{"compound": "fluorite-type radium fluoride", "method": "PET-MAD-S 1.6 (machine-learned potential)", "volume per atom [A^3/atom]": 22.5, "expt.": "volume 21.52 Å³/atom (diffraction)"}
{"compound": "Cd3Al2GaAs3Se3", "space_group": "Cm", "method": "HSE06", "volume per atom [A^3/atom]": 25.5}
{"compound": "Na9TaV2Te12", "space_group": "P3m1", "method": "r²SCAN+D3(BJ)-ATM", "volume per atom [A^3/atom]": 30.5}
{"compound": "Ga4AlN2P3", "space_group": "R3m", "method": "PBEsol", "volume per atom [A^3/atom]": 16.4}